At the GGA-PBEsol level, the neutral tin vacancy in SnPd2Sc2 in R-3m, No. 166 (35-atom host supercell, chemical potentials taken from the elemental phases) shows a formation energy of 3.51 eV.
According to LDA, FeMgRbCsH6 in P3m1, No. 156 has a shear sound speed (polycrystalline) of 2.018 km/s and a Debye temperature (elastic) of 274.0 K.
At the LDA level, SnAu5Ag3 in Imm2, No. 44 shows a density of states within about 0.4 eV of the Fermi energy of 0.289 states/eV per atom.
According to r²SCAN+D3(BJ), a 2D slab of ZrTeSe4 in C2/m, No. 12 (1-layer) has a hole effective mass (harmonic mean over directions) of 0.279 m_0.
At the PBEsol+DMFT level, the neutral rubidium vacancy in HgMnRb2Cl6 in R-3, No. 148 (supercell of 30 atoms) (remark: not the ground state) shows a long-time d-shell moment in the paramagnet (maximum over sites) of 4.777 Bohr magnetons and a highest instantaneous on-site magnetic moment of the d electrons of 4.801 Bohr magnetons.
At the rev-vdW-DF2 level, RhIrLa2B2N2 (0 0 1) in P-4m2, No. 115 (22.5 Å thick film) shows a density of states within about 0.2 eV of the Fermi energy of 0.248 states/eV per atom.
According to HSE, the neutral copper vacancy in Al6Cu3Sr2 in P31m, No. 157 (33-atom host supercell, chemical potentials taken from the elemental phases) (remark: doubtful: it includes the strain energy of another functional's geometry) has a formation energy of 0.90 eV.
At the PET-MAD-S 1.6 (machine-learned potential) level, Li3AgHg2Si2Se8 in P1 shows a polycrystalline shear modulus in the Voigt-Reuss-Hill approximation of 13.86 GPa, an isotropic Young's modulus in the Voigt–Reuss–Hill (VRH) scheme of 37.03 GPa, a Γ-point frequency of the computational cell's topmost phonon branch of 427.1 cm-1, an energy of mixing ΔE_mix (reference states: Li2HgSiSe4 and Ag2HgSiSe4, both in space group Pmn21) of 1.275 meV per atom, a VRH Poisson's ratio of 0.336 and a v_L (polycrystal) of 3.307 km/s.
At the LDA level, a substitutional cadmium impurity at the tin site (site 2 of 5) in Sn5Rh3Y2 in Cmc21, No. 36 (10% Cd substitution) shows a density of states within about 0.4 eV of the Fermi energy of 0.514 states/eV per atom.
According to SCAN, Sr substituting for Ca in CaMgAl4 in F-43m (1 in 8) (remark: doubtful) has a density of states within about 0.4 eV of the Fermi energy of 0.515 states/eV per atom.
According to r²SCAN, a substitutional lead impurity at the magnesium site in InZr2Mg in P4/mmm, No. 123 (1 of 8 replaced) has a lattice parameter a of 4.441 angstrom, a cell length c of 4.456 angstrom, an average bond length at the dopant site (12 nearest neighbors) of 3.166 angstrom and a volume change per atom of 0.608 %.
According to r²SCAN, HgMgTe2 in Pmn21, No. 31 has a lattice parameter a of 4.623 angstrom, a unit-cell edge length b of 9.185 angstrom and a cell length c of 6.520 angstrom.
According to HSE, Sn2CaTe3 (11-20) in P-3m1, No. 164 (11.1 Å thick film) has an E_surf of 0.42 J/m^2.
When undoped CuScO2 (3-layer polytype, R-3m) is measured, the optical gap is 3.88 eV (powder, UV-vis absorption spectra). At the PBE0 level, a substitutional manganese impurity at the scandium site in hexagonal delafossite CuScO2 (1 of 8 replaced) (remark: doubtful) shows a calculated maximum gap around the Fermi energy of 2.089 eV and a calculated electronic gap between occupied and empty levels of 2.089 eV.
According to GGA-PBEsol, a substitutional nickel impurity at the iron site in PtFe2Mn in I4/mmm, No. 139 (1 of 18 replaced) (remark: not the ground state) has a lattice parameter a of 3.590 angstrom, a cell length c of 7.895 angstrom, an average bond length at the dopant site (12 nearest neighbors) of 2.608 angstrom and a volume change per atom of -0.329 %.
At the r²SCAN level, W3Mo3TaNb2 in Cm, No. 8 shows a theoretical density of 13.57 g/cm³, a mean nearest-neighbor separation of 2.753 angstrom, a lattice parameter a of 13.18 angstrom, a unit-cell edge length b of 4.523 angstrom, a cell length c of 5.311 angstrom and a β angle of the conventional unit cell of 111.2 °.
At the optB88-vdW level, a substitutional hafnium impurity at the aluminum site (6-fold site) in Al3Pt2 in P-3m1, No. 164 (1 of 18 replaced) shows a density of states within about 0.4 eV of the Fermi energy of 0.221 states/eV per atom.
At the GGA-PBEsol level, Ag3Cu2 in P4/mmm shows a density of states within about 0.2 eV of the Fermi energy of 0.293 states/eV per atom.
According to GGA-PBEsol, neutral antisite tungsten on the aluminum sublattice (site 3 of 3) in Al5Ru6W in Cmmm, No. 65 (supercell of 36 atoms) has a density of states within about 0.4 eV of the Fermi energy of 0.426 states/eV per atom.
According to HSE, V2Ti2C3N in R-3m, No. 166 has a density of states within about 0.4 eV of the Fermi energy of 0.345 states/eV per atom.
At the r²SCAN level, the (010) surface of VMoAs4 in Cm (4.9 Å film) shows a workfunction of 4.55 eV.
At the HSE level, a neutral B interstitial in ScCu2Zn10 in P-1 (26-atom cell, from the pure elements) (remark: doubtful: it includes the strain energy of another functional's geometry) shows a formation energy of 1.91 eV.
According to HSE, Bi2SnHg in Fm-3m, No. 225 has a calculated E_gap of 0.00 eV.
At the r²SCAN level, a substitutional lead impurity at the silicon site in PdLa2Si3 in P6/mmm, No. 191 (1 of 12 replaced) shows an energy of substitution of 1.31 eV.
According to HSEsol, a substitutional bismuth impurity at the titanium site in MnTiTe4 in P-3m1, No. 164 (1 of 4 replaced) has a net spin magnetic moment per cell of 12.35 Bohr magnetons and a maximum site-projected spin moment of 4.056 Bohr magnetons.
According to PBEsol+DMFT, Zn2IrRuSc2 in Pm, No. 6 has a calculated E_gap of 0.00 eV.
According to LDA, a neutral Zn vacancy in SnZnGe2O6 in R3 (40-atom cell) has a density of states within about 0.4 eV of the Fermi energy of 0.113 states/eV per atom.
At the HSE level, MoTa (1 0 0) in C2/m, No. 12 (11.9 Å thick film) (remark: doubtful) shows a density of states within about 0.2 eV of the Fermi energy of 0.498 states/eV per atom.
At the HSE12s+SOC level, MoNbO4 in I-4m2, No. 119 shows a calculated E_gap of 0.00 eV.
At the PET-OMat-S (machine-learned potential) level, the neutral copper vacancy in Zn6CuRh in Pmm2, No. 25 (32-atom host supercell, chemical potentials taken from the elemental phases) shows a formation energy of 0.55 eV.
According to AM05, AuPtLaSi2 (1 0 0) in P4/nmm, No. 129 (12.9 Å thick film) (remark: doubtful: it includes the strain energy of another functional's geometry) has an E_surf of 1.52 J/m^2.
At the r²SCAN level, the (100) surface of Cs2MoOBr5 in I4mm (3.7 Å film) shows a valence band maximum below the vacuum level of 5.85 eV.